At the Boltzmann equation in the hybrid HSE06 level, CoSbS in Pbca shows a share of the lattice thermal conductivity that is tunnelling between modes at 300 K by the Boltzmann equation in HSE06 of 0.56 %, a ratio of the best direction's lattice thermal conductivity to the worst's at 300 K by the Boltzmann equation in HSE06 of 1.32, a lattice thermal conductivity in its worst direction at 300 K by the Boltzmann equation in HSE06 of 17.67 W/(m K), a mean width of the phonons, as a share of their frequency, at 300 K by the Boltzmann equation in HSE06 of 0.32 % and a mean lattice thermal conductivity in HSE06 at 300 K of 20.93 W/(m K). As measured, CoSbS (Pbca) has a thermal conductivity of 7.86 W/(m K) (polycrystal, 98% dense, 300 K, laser flash with DSC heat capacity). At the r²SCAN level, FeNi2 in Immm shows an energy of formation of -0.1 eV/atom. At the r²SCAN level, BaNb2O6 (barium metaniobate) in #8 shows a bulk modulus of 126 GPa. At the DD-RSH-CAM with spin-orbit coupling level, Sb(BO3)(TeO3) in P31c shows a theoretical excess of the least direct gap over the band gap by DD-RSH-CAM of 0.06 eV. At the r2SCAN+D4 level, CdI2-type silicon(IV) sulfide shows a net moment of 0.0 μB/atom. At the r²SCAN level, Zn3Si2O7 in P21 shows a density of 4.16 g/cm³, an energy above competing phases of 50 meV/atom and a cohesive energy of 5.11 eV/atom. At the r2SCAN, from the Fermi surface level, TiLiO2 in #141 shows a mean plasma frequency of 2.72 eV. At the r²SCAN level, SrK3Si8 in #164 shows an energy of formation of -0.1 eV/atom. At the r²SCAN level, a (0 1 2)-oriented SnBrF surface in #19 shows a surface energy of 0.2 J/m2. According to r2SCAN+rVV10, MgGa2SiP4 in I-42m has a net moment of 0.0 μB/atom. At the r2SCAN+rVV10 level, Cd2GaSbS2 in Cmc21 shows a net moment of 0.0 μB/atom. According to r²SCAN, AlSc3O6 in #148 has a bulk modulus of 194 GPa.